HSE06 predicts that a Mg-on-Sc substitution (MgSc) (site 2 of 2) in In₃Sc₂Y₃N₈ (space group Cm) (on 1 of 4 sublattice sites) has a calculated largest gap near E_F of 2.312 eV and a calculated energy separation between the highest filled and lowest empty states of 0.000 eV.
DD-RSH-CAM gives a B-on-Ge substitution (BGe) in CaGeO₃ perovskite (space group Pnma) (on 1 of 8 sublattice sites) a calculated largest gap near E_F of 4.500 eV, a calculated energy separation between the highest filled and lowest empty states of 4.500 eV, a M_tot per cell of 1 μ_B and a max. atomic spin moment m_s of 0.552 μ_B.
r²SCAN predicts that Mn substituting for Ir in NaBaIrH6 (space group F-43m) (1 in 4) has a calculated largest gap near E_F of 2.765 eV.
vdW-DF3-opt1 predicts that Al₅In₂As₆Sb (space group Cm) has a calculated largest gap near E_F of 0.776 eV and a calculated energy separation between the highest filled and lowest empty states of 0.776 eV.
r²SCAN predicts that a neutral vacancy on the In sublattice (VIn) (site 2 of 2) in GaIn₃Sc₂N₆ (space group C2/m) (simulation box of 36 atoms) (remark: doubtful: the cells may differ in a second way, such as a distortion that only some of them made, so their differences needn't come from the stated change) has a calculated largest gap near E_F of 1.129 eV and a calculated energy separation between the highest filled and lowest empty states of 0.000 eV.
r²SCAN+rVV10 predicts that a Co-on-Ag substitution (CoAg) in AlAgS₂ (space group P3m1) (on 1 of 9 sublattice sites) has a calculated largest gap near E_F of 1.069 eV and a calculated energy separation between the highest filled and lowest empty states of 1.069 eV. Measurements on undoped AlAgS2 (I-42d) find a band gap of 3.13 eV (single crystal, room-temperature gap).
HSE06 gives Al₃InP₂As₂ (space group R3m) a calculated largest gap near E_F of 2.077 eV and a calculated energy separation between the highest filled and lowest empty states of 2.077 eV.
r²SCAN gives Be at a substitutional site (BeSi) (site 3 of 3) in open-framework Si (Si24) (on 1 of 36 sublattice sites) a calculated largest gap near E_F of 0.297 eV and a calculated energy separation between the highest filled and lowest empty states of 0.000 eV. In the lab, undoped Si (Cmcm) shows a band gap of 1.29 eV (powder, optical absorption edge).